Calculated properties

## Ag2CsCl3 (space group #71)
DFT (r2SCAN) results
volume: 28.4 Å³/atom

## Hg2Cd4STe5 (space group #156), +1% biaxial strain parallel to (0001)
DFT (r2SCAN) results
volume: 34.0 Å³/atom

## SnCuPdAg (space group #119)
DFT (LDA) results
volume: 15.3 Å³/atom

## Rh3V (space group #221), uniaxial strain ∥ [111]: +0.75%
HSE12 results
volume: 13.2 Å³/atom
experimental value: unstrained Rh3V (Pm-3m): volume 13.66 Å³/atom (diffraction)

## Nb3CuAu2Zn6 (space group Cmmm)
vdW-DF2 results
volume: 17.2 Å³/atom

## ZnW2Si3 (space group #99)
PET-OMat-S (machine-learned potential) results
volume: 14.1 Å³/atom

## SnCu2Te3 (space group #44)
hybrid DFT (HSE06) results
volume: 29.0 Å³/atom

## AlRbO2 (space group #122)
DFT (r2SCAN) results
volume: 15.5 Å³/atom
experimental value: AlRbO2 (Fd-3m): volume 15.47 Å³/atom (diffraction)

## Mo3Ta (space group #225)
r2SCAN+SOC results
volume: 16.1 Å³/atom

## Cd2InSbO6 (space group R3)
PET-OMat-S (machine-learned potential) results
volume: 13.1 Å³/atom

## Al2In3P3As2 (space group #160)
r2SCAN-L results
volume: 24.6 Å³/atom

## In2AlGaPAs3 (space group #25)
DFT-PBEsol results
volume: 24.6 Å³/atom

## Y2TeSe3 (space group P-4m2)
PET-MAD-S 1.6 (machine-learned potential) results
volume: 24.4 Å³/atom

## Cd3Hg2Se5 (space group R3m), -1% biaxial strain in the (10-10) plane
Stillinger-Weber (force field) results
volume: 27.5 Å³/atom

## Zr3Nb (space group #25)
SOGGA results
volume: 20.8 Å³/atom

## Al4GeHfO10 (space group #38)
DFT (r2SCAN) results
volume: 10.4 Å³/atom

## Al2InN3 (space group #156), uniaxial strain ∥ [0001]: +1%
DFT (r2SCAN) results
volume: 12.1 Å³/atom

## CaCrO4 (space group I41/amd)
vdW-DF2 results
volume: 14.5 Å³/atom
experimental value: volume 13.89 Å³/atom (diffraction)

## Bi2O2Te (space group #139), uniaxial strain ∥ [001]: +1%
DFT-PBEsol results
volume: 20.0 Å³/atom

## Zr4Nb4Sn3Ge (space group Amm2)
PET-OMat-S (machine-learned potential) results
volume: 20.8 Å³/atom

## Hg5SSeTe3 (space group #160)
DFT (r2SCAN) results
volume: 32.4 Å³/atom

## NbNS (space group #71)
hybrid DFT (HSE06) results
volume: 14.2 Å³/atom

## RhRu3 (space group #194)
PET-OMat-S (machine-learned potential) results
volume: 13.8 Å³/atom

## Pt2BaAs (space group #122), P = 1 GPa
HISS results
volume: 27.2 Å³/atom